Calculated properties

rhombohedral iron(III) fluoride (R-3c) | r2SCAN+U | slope of ω(P) for the highest-energy phonon: -4.3 cm-1/GPa | mode gamma of the highest-energy phonon: -0.12 | minimum of −∂ln ωi/∂ln V over modes with ωi ≥ 50 cm-1: -0.12 | B0: 18 GPa; vs lab value: bulk modulus 14 GPa (time-of-flight neutron powder diffraction to 8.28 GPa)
NaEr(PO4)F (C2/m) | DFT-r2SCAN | slope of ω(P) for the highest-energy phonon: 5.5 cm-1/GPa | mode gamma of the highest-energy phonon: 0.62 | minimum of −∂ln ωi/∂ln V over modes with ωi ≥ 50 cm-1: -1.1 | B0: 122 GPa
MoP2 (molybdenum diphosphide) (Cmc21) | DFT-r2SCAN | slope of ω(P) for the highest-energy phonon: 3.5 cm-1/GPa | mode gamma of the highest-energy phonon: 1.17 | minimum of −∂ln ωi/∂ln V over modes with ωi ≥ 50 cm-1: 0.81 | B0: 180 GPa; vs lab value: bulk modulus 238 GPa (equation-of-state fit to compression data)
FeMnB3 (Cmcm) | DFT-r2SCAN | slope of ω(P) for the highest-energy phonon: 5.0 cm-1/GPa | mode gamma of the highest-energy phonon: 1.23 | minimum of −∂ln ωi/∂ln V over modes with ωi ≥ 50 cm-1: 0.71 | B0: 219 GPa